DFT results

Task: estimate the PBEsol result for K₂TlCl₃ [Immm, No. 71] (+1.5% equibiaxial strain in (100)).
Answer: volume 31.4 Å³ per atom

Q: What does PBEsol give for Cs₂SnCl₅Br [I4mm, No. 107]?
A: The volume is 31.7 Å³ per atom.

Q: What does PET-OMat-S (machine-learned potential) give for Ti₃InN [Pm3̄m, No. 221] (+1% equibiaxial strain in (001))?
A: The volume is 15.0 Å³ per atom.

Task: estimate the r²SCAN-L result for Cu3PS4 [P-43m].
Answer: volume 17.4 Å³ per atom
Measurements on Cu3PS4 (Pmn21) find a volume of 17.52 Å³/atom (diffraction).

Task: estimate the PET-OMat-S (machine-learned potential) result for Ti2NbMg [P4/mmm].
Answer: volume 18.8 Å³ per atom

Q: What does GFN1-xTB (tight binding) give for SnSi₂ [Imma, No. 74] (-2.25% equibiaxial strain in (001))?
A: The volume is 24.2 Å³ per atom.

Task: estimate the r2SCAN result for Ti₂V₂CN₃ [Pm, No. 6].
Answer: volume 9.2 Å³ per atom

Q: What does r2SCAN give for HfTaAu [P4/nmm, No. 129]?
A: The volume is 18.9 Å³ per atom.

Q: What does r²SCAN-L give for AgZrRuRh [F4̄3m, No. 216]?
A: The volume is 16.5 Å³ per atom.

Task: estimate the PET-OMat-S+D3(BJ) (machine-learned potential) result for Ga₃Al₃TeSe₂S₃ [P31m, No. 157] (+2% equibiaxial strain in (0001)).
Answer: volume 24.3 Å³ per atom

Task: estimate the SevenNet-0+D3(BJ) (machine-learned potential) result for CuBS₂ [I4̄2d, No. 122].
Answer: volume 13.7 Å³ per atom

Task: estimate the r2SCAN result for Zr₂GaO [Cm, No. 8].
Answer: volume 15.9 Å³ per atom